{"formula": "orthorhombic Li12Zn3Al3Sn2", "sg": "#44", "case": "wavelength: 800, thickness: 10", "xc": "PBEsol, for the best-conducting or the mean polarisation", "energy of the lowest plasmon for the best-conducting or the mean polarisation [eV]": 1.83}
{"formula": "tetragonal Nb4CoP", "sg": "#124", "xc": "r²SCAN+rVV10", "net magnetic moment [μB per atom]": 0.00}
{"formula": "orthorhombic SrCaSn2O6", "sg": "#44", "xc": "HSE06", "computed band gap [eV]": 3.82}
{"formula": "rhombohedral Ba2TiSnO6", "sg": "#166", "xc": "r2SCAN", "formation energy [eV per atom]": -2.93}
{"formula": "crednerite CuMnO2", "measured": "ordered moment 3.03 μB (for Mn, 4 K, neutron powder diffraction)", "xc": "r²SCAN+U", "largest atomic moment [μB]": 3.39, "magnetisation [T]": 0.00, "lead of parallel spins over the best other order [meV per magnetic atom]": -26}
{"formula": "monoclinic MgP4", "sg": "#14", "xc": "DD-r²SCANH", "excess of the least direct gap over the band gap by DD-r2SCANH [eV]": 0.13}
{"formula": "2H-MoTe2", "xc": "rev-vdW-DF2", "net magnetic moment [μB per atom]": 0.00}
{"formula": "SiO2", "sg": "Fd-3m", "measured": "density 2.2 g/cm³ (β-cristobalite (high), high-temperature phase); SiO2 (α-quartz, P3121): cohesive energy 6.3861 eV per atom (0 K)", "xc": "r2SCAN", "density [g/cm³]": 1.97, "energy above competing phases [meV/atom]": 25, "cohesive energy [eV/atom]": 6.45}
{"formula": "monoclinic GaRhO3", "sg": "#12", "xc": "r2SCAN", "density [g/cm³]": 6.66, "energy above competing phases [meV/atom]": 30, "cohesive energy [eV/atom]": 4.82}
{"formula": "cubic LiRaF3", "sg": "#221", "xc": "an optimally tuned hybrid with spin-orbit coupling", "computed band gap [eV]": 11.39}
{"formula": "tetragonal ThGeS", "sg": "#139", "xc": "r²SCAN+rVV10", "formation energy [eV per atom]": -1.61}
{"formula": "SrPb2F6", "sg": "P-3m1", "xc": "HSE06", "computed band gap [eV]": 6.04}
{"formula": "ZnBr3Cl", "sg": "Pmma", "xc": "r²SCAN+rVV10", "volume [Å³ per atom]": 29.2}
{"formula": "double perovskite Cs2KBiF6", "xc": "HSE06, of the electrons alone, at long wavelengths", "birefringence": 0.000, "refractive index": 1.480}
{"formula": "monoclinic TaOCl2", "sg": "#12", "case": "temperature: 300", "xc": "Boltzmann equation in r²SCAN+rVV10", "mean lattice thermal conductivity at 300 K by the Boltzmann equation in r2SCAN [W/(m K)]": 9.93, "lattice thermal conductivity in its worst direction at 300 K by the Boltzmann equation in r2SCAN [W/(m K)]": 0.85, "ratio of the lattice thermal conductivity in r2SCAN with dispersion forces at 300 K in the best direction to that in the worst": 17.0, "mean width of the phonons, as a share of their frequency, in r2SCAN with dispersion forces at 300 K [%]": 2.0, "share of the lattice thermal conductivity that is tunnelling between modes at 300 K by the Boltzmann equation in r2SCAN [%]": 2}
{"formula": "tetragonal Na2Sr2Hg", "sg": "#129", "xc": "r²SCAN, for the best-conducting or the mean polarisation", "energy of the lowest plasmon for the best-conducting or the mean polarisation [eV]": 4.48}